DFT results

SbGaNP (Pm), +0.75% uniaxial strain parallel to [001]; MACE-MPA-0 (machine-learned potential); mean atomic volume 19.0 Å³ per atom
W3SnSe5Te3 (Pm); PBE+D3(BJ); mean atomic volume 23.3 Å³ per atom
Sr2NiWO6 (I4/m); PBEsol+U (remark: not the ground state); mean atomic volume 12.2 Å³ per atom; vs observed: volume 12.22 Å³/atom (diffraction)
chalcopyrite-type ZnGeP2; revPBE+D3(BJ); mean atomic volume 19.4 Å³ per atom; vs observed: volume 20.05 Å³/atom (diffraction)
Mn3CuN (P-4m2); GGA-PBEsol; mean atomic volume 10.6 Å³ per atom
InGaSbBi (R3m), -1.5% (10-10) biaxial strain; GGA-PBEsol; mean atomic volume 32.6 Å³ per atom
alpha-cristobalite SiO2; BKS (force field); mean atomic volume 13.2 Å³ per atom; vs observed: volume 14.36 Å³/atom (301 K, diffraction)
ordered AlAs0.5Sb0.5 (P4/mmm), at 2 GPa; PET-OMAD-S (machine-learned potential); mean atomic volume 20.1 Å³ per atom